Computed values

rocksalt lead telluride (Fm-3m), P = 3 GPa; PBEsol; atomic volume: 31.5 Å^3/atom [observed: PbTe (Fm-3m) at ambient pressure: volume = 33.60 Å³/atom (diffraction)]
tetragonal SiS2 (I-42d), -3% biaxial strain in the (001) plane; PBE+D3(BJ); atomic volume: 20.4 Å^3/atom [observed: unstrained SiS2 (I-42d): volume = 21.34 Å³/atom (diffraction)]
magnesium antimonide (P-3m1), P = 2 GPa; PBE+D2; atomic volume: 24.8 Å^3/atom [observed: Mg3Sb2 (P-3m1) at ambient pressure: volume = 26.18 Å³/atom (diffraction)]
rutile tin dioxide, +1% [001] uniaxial strain; AM05; atomic volume: 12.6 Å^3/atom [observed: unstrained SnO2 (P42/mnm): volume = 11.91 Å³/atom (diffraction)]
L12 ZrIr3, -1.5% equibiaxial strain in (001); revPBE; atomic volume: 15.7 Å^3/atom [observed: unstrained ZrIr3 (Pm-3m): volume = 15.29 Å³/atom (diffraction)]
2H delafossite copper aluminum oxide; WC; atomic volume: 10.0 Å^3/atom [observed: volume = 9.99 Å³/atom (diffraction)]
omega-phase titanium, P = 12 GPa; GFN1-xTB (tight binding); atomic volume: 16.9 Å^3/atom [observed: Ti (P63/mmc) at ambient pressure: volume = 17.66 Å³/atom (diffraction)]
magnesium oxide, -3.6% equibiaxial strain in (111); PBE; atomic volume: 9.2 Å^3/atom [observed: unstrained MgO (Fm-3m): volume = 9.33 Å³/atom (298 K, diffraction)]
WC-type molybdenum phosphide, -1.5% [11-20] uniaxial strain; PET-OMAD-S (machine-learned potential); atomic volume: 14.0 Å^3/atom [observed: unstrained MoP (P-6m2): volume = 14.35 Å³/atom (diffraction)]
aluminum nitride; PBE; atomic volume: 10.7 Å^3/atom [observed: volume = 10.43 Å³/atom (diffraction)]
zinc selenide (P63/mmc); PET-OMat-S (machine-learned potential); atomic volume: 19.6 Å^3/atom [observed: ZnSe (F-43m): volume = 22.55 Å³/atom (diffraction)]
RbNa3Br4 (Pm-3m); PET-OMAD-S (machine-learned potential); atomic volume: 30.9 Å^3/atom